Computed values

[DFT-PBE] Ta-Mo-Co compound Ta2Mo3Co3 (No. 38): volume per atom = 14.5 Å³/atom
[WC] HfSi3O8 (No. 5), uniaxial [001] strain of -1.6% (remark: doubtful): harmonic average of the effective mass of holes over crystal directions = 2.801 m_e
[DFT-PBE] antimony triiodide (SbI3), two-dimensional structure: effective mass of electrons = 0.49 m_e
[DFT-PBEsol] Li2Mg3As2Te (No. 123) (remark: doubtful: it includes the strain energy of another functional's geometry): ΔHf = -0.58 eV/atom
[DFT (r2SCAN)] scandium gallium aluminum nitride Sc3Ga2AlN6 (No. 8), under 4 GPa pressure: volume per atom = 12.0 Å³/atom
[vdW-DF-cx] Na-Pt compound NaPt2 (No. 227), at the lattice parameters of NaAg2 (remark: without LO-TO splitting): highest Γ-point phonon frequency = 186 cm^-1
[PBE0@PBE] RbBe2BO3F2 (No. 155), biaxially strained by -1.2% in the (0001) plane: calculated direct gap Eg,dir = 8.629 eV [experiment: unstrained RbBe2BO3F2 (R32): optical gap 8.18 eV (UV absorption edge)]
[rVV10] titanium molybdenum telluride TiMoTe4 (No. 187): ΔHf = -0.34 eV/atom
[PET-MAD-S 1.6 (machine-learned potential)] B20 cobalt monosilicide (No. 198), biaxially strained by -2% in the (001) plane (remark: without LO-TO splitting): highest Γ-point phonon frequency = 465 cm^-1 [experiment: unstrained CoSi (P213): highest zone-centre phonon 420 cm⁻¹ (single crystal, infrared reflectivity)]
[rev-vdW-DF2] 2H-molybdenum ditelluride: calculated band gap = 0.70 eV [experiment: band gap 1.0 eV (2H)]
[HSE06@PBE] SnSSe (No. 24): calculated band gap = 2.42 eV [experiment: SnSSe (alloy, P-3m1): band gap 1.59 eV (nanostructure, diffuse reflectance)]
[DFT-PBE] ZrTa5C6 (P-3m1), -2% biaxial strain in the (0001) plane: volume per atom = 11.2 Å³/atom
[revTPSS] Cr4AlSnC2 (P-6m2), -1.2% biaxial strain in the (0001) plane: N(E) within ~0.2 eV of EF = 0.702 states/eV per atom, spin polarisation in the vicinity of the Fermi level = 0.92 %, maximum atom-resolved spin moment = 0.785 Bohr magnetons
[r2SCAN+D4] copper indium sulfide (CuInS2) (No. 194) (remark: doubtful): harmonic average of the effective mass of holes over crystal directions = 0.769 m_e [experiment: CuInS2 (roquesite, I-42d): hole mass 1.3 m_e (Hall effect)]
[DFT-PBE] lithium bismuthide (Li3Bi) (No. 194), uniaxial [0001] strain of -0.8% (remark: doubtful): mean clamped-ion dielectric constant = 10.18, orientationally averaged refractive index in the long-wavelength limit = 3.190
[DFT-PBE] Ni-Cu-Sn compound Ni3Cu3Sn2 (No. 38), biaxially strained by +3.6% in the (001) plane: N(E) within ~0.2 eV of EF = 0.539 states/eV per atom
[PBE+U] chromium silver oxide Cr5Ag7O12 (No. 5): net magnetization = 0.62 μ_B/atom
[SevenNet-l3i5 (machine-learned potential)] ordered AlAs0.4Sb0.6 (No. 119), biaxially strained by +0.5% in the (001) plane: volume per atom = 27.9 Å³/atom
[DFT (r2SCAN)] monoclinic hafnium oxide (No. 14): harmonic average of the effective mass of holes over crystal directions = 2.509 m_e
[DFT-PBEsol] lithium hexafluoroarsenate (LiAsF6) (No. 148) (remark: without LO-TO splitting): highest Γ-point phonon frequency = 665 cm^-1 [experiment: highest zone-centre phonon 712 cm⁻¹ (powder, infrared absorption)]
[MACE-MPA-0 (machine-learned potential)] Ac-Zn-Sn compound Ac2ZnSn (No. 225): lowest zone-centre optic mode frequency (negative when imaginary) = 71.65 cm^-1
[DFT-PBEsol] MnO (R-3m), -1% biaxial strain in the (0001) plane: a-axis lattice constant = 3.114 Å, c lattice constant = 7.370 Å, calculated density = 5.709 g cm⁻³, mean NN distance = 2.178 Å, shortest O–neighbor distance in the first coordination shell = 2.178 Å, longest O bond length in the first coordination shell = 2.178 Å [experiment: unstrained MnO (Fm-3m): density 5.46 g/cm³ (298 K); unstrained MnO (NaCl type, rhombohedrally distorted, R-3m): a = 4.45 Å]
[rev-vdW-DF2] β-SnF2 (P212121): calculated density = 4.938 g cm⁻³, mean NN distance = 2.139 Å, unit-cell parameter b = 5.373 Å, c lattice constant = 8.283 Å, mean Sn-site bond distance (CN = 2) = 2.141 Å [experiment: a = 4.989, b = 5.139, c = 8.478 Å (diffraction, on the paper's own axes); SnF2 (monoclinic, C2/c): density 4.875 g/cm³ (single crystal, 293 K, X-ray)]
[DFT-PBE] lead zirconate (PbZrO3) (No. 99): volume per atom = 14.9 Å³/atom [experiment: PbZrO3 (Pbam): volume 14.25 Å³/atom (300 K, diffraction)]